With SCAN+rVV10, we obtain for Hf2NiAl (Pmm2) a volume of 16.9 Å³ per atom.
Calculations on ordered Si₀.₅Ge₀.₅ (R-3m) with HSE03 yield a volume of 21.5 Å³ per atom.
Calculations on fluorite-type CoSi₂ (Fm-3m) with SCAN yield a volume of 12.4 Å³ per atom. In the lab, it shows a volume of 12.87 Å³/atom (diffraction).
With DFT (PBEsol), we obtain for GaIn₂Ag₃Te₆ (C2) (remark: without LO-TO splitting) a highest zone-center phonon frequency of 200 cm⁻¹.
With PET-OMat-S (machine-learned potential), we obtain for WC-type ZrTe ((10-10) biaxial strain, ε = +2.4%) a volume of 24.9 Å³ per atom. When unstrained ZrTe (P-6m2) is measured, the volume is 23.68 Å³/atom (diffraction).
Calculations on SnCuPdZn (I-4m2) with DFT (r2SCAN) yield a density of 9.540 g/cm³, a mean distance to the nearest neighbour of 2.752 Å, a lattice constant a of 3.892 Å, a lattice constant c of 8.138 Å and a mean distance from the Zn site to its 12 nearest neighbours of 2.794 Å.
Calculations on CuAgLa₂ (P4/mmm) with hybrid DFT (HSE06) yield a volume of 26.6 Å³ per atom.
With DFT (LDA), we obtain for Na₃K₃O₂S (Cm) a volume of 22.6 Å³ per atom.
With PET-MAD-S 1.6+D3(BJ) (machine-learned potential), we obtain for CsCa₂NaCl₆ (R3) a lowest optical phonon at the zone centre (negative if imaginary) of 40.15 cm⁻¹.
With SCAN, we obtain for Mo2IrNi (Pmmm) a calculated band gap of 0.00 eV.
Calculations on BiSb₃STe₅ (Pm) with rVV10 yield a formation energy of -0.18 eV per atom.
Calculations on NiZnP (I4/mmm) (fixed MgNiP cell) with DFT (r2SCAN) yield a calculated band gap of 0.00 eV.
With DFT (PBEsol), we obtain for AuRhWV (Pmmm) a density of 15.32 g/cm³, a mean distance to the nearest neighbour of 2.687 Å, a lattice constant a of 3.733 Å, a lattice constant b of 3.864 Å, a lattice constant c of 4.018 Å and a mean distance from the Au site to its 12 nearest neighbours of 2.739 Å.
Calculations on Al₅WTi₂ (Pmmm) with MACE-MPA-0 (machine-learned potential) yield a shear modulus (Hill average) of 62.32 GPa, a Young's modulus (Hill average) of 163.1 GPa, a Poisson's ratio (Hill average) of 0.308, a longitudinal speed of sound in a polycrystal of 6.374 km/s, a transverse speed of sound in a polycrystal of 3.357 km/s and an elastic Debye temperature of 447.6 K.
With r2SCAN+D3(BJ), we obtain for La4TeSe3At4 (Cm) a mean electron effective mass of 1.86 electron masses.
Calculations on post-perovskite SnCaO₃ (uniaxial strain ∥ [100]: -1%) with PET-OMat-S+D3(BJ) (machine-learned potential) yield a volume of 12.3 Å³ per atom. In experiments on unstrained SnCaO3 (Pm-3m), the volume is 10.97 Å³/atom (diffraction).
Calculations on Li3MoO3F3 (R3) with DD-PBE0 yield a calculated band gap of 7.33 eV.
Calculations on CaCd2ZnS4 (R3m) with PET-MAD-S 1.6 (machine-learned potential) yield a volume of 25.1 Å³ per atom.
With DFT (r2SCAN), we obtain for RuMo₂Ti₂ (I4/mmm) a lowest optical phonon at the zone centre (negative if imaginary) of 127.8 cm⁻¹.
Calculations on K₂RbCsI₄ (P2/m) with DFT (PBEsol) yield a volume of 47.4 Å³ per atom.
With DFT (PBEsol), we obtain for AuAgCuNa₃C₆ (Cm) a bulk modulus of 46 GPa.
With hybrid DFT (HSE06), we obtain for Ta3Mo3Pt2 (R32) a calculated band gap of 0.00 eV.
With DFT (PBEsol), we obtain for SrAl4 (I4/mmm) (on the lattice of SrMg4) a resistivity times mean free path, ρλ (along c) of 9.337 10⁻¹⁶ Ω m².
With rVV10, we obtain for Mo₃Te₅Se (R3) a density of 7.114 g/cm³, a mean distance to the nearest neighbour of 2.625 Å, a lattice constant a of 6.234 Å, a lattice constant c of 20.91 Å and a mean distance from the Mo site to its 6 nearest neighbours of 2.765 Å.
Calculations on AlRhRuTi (F-43m) with DFT (PBEsol) yield a Poisson's ratio (Hill average) of 0.263, a longitudinal speed of sound in a polycrystal of 6.864 km/s, a transverse speed of sound in a polycrystal of 3.892 km/s and an elastic Debye temperature of 539.2 K.
With hybrid DFT (HSE06), we obtain for RbAuSe2O8 (P-1) (remark: doubtful) a mean electron effective mass of 3.97 electron masses.
Calculations on Ga₃Ti₂B (Imm2) with PET-OMat-S (machine-learned potential) yield a formation energy of -0.16 eV per atom.
With DFT (PBEsol), we obtain for Sn₂CaSe₃ (Immm) (remark: doubtful) a static dielectric constant of 96.3.
With optB86b-vdW, we obtain for Ni₅Mn (Cmmm) (+2.25% shear deformation between [100] and [010]) a density of states within about 0.2 eV of the Fermi level of 1.177 states/eV per atom, a spin polarisation near the Fermi level of -28.69 % and a largest spin moment on one atom of 3.161 μB.
Calculations on In₂Pd (I4/mcm) with DFT (PBEsol) yield a volume of 20.0 Å³ per atom.
Calculations on ordered In₀.₂Al₀.₈Sb (I-4) with r2SCAN+D3(BJ) yield a mean electronic relative permittivity of 10.91 and a long-wavelength refractive index (mean over directions) of 3.303.
With SevenNet-0 (machine-learned potential), we obtain for AgPtRhNb (I-4m2) a shear modulus (Hill average) of 36.96 GPa, a Young's modulus (Hill average) of 104.7 GPa, an elastic constant C11 of 241.3 GPa, an elastic constant C12 of 168.0 GPa, an elastic constant C13 of 206.7 GPa and an elastic constant C33 of 253.3 GPa.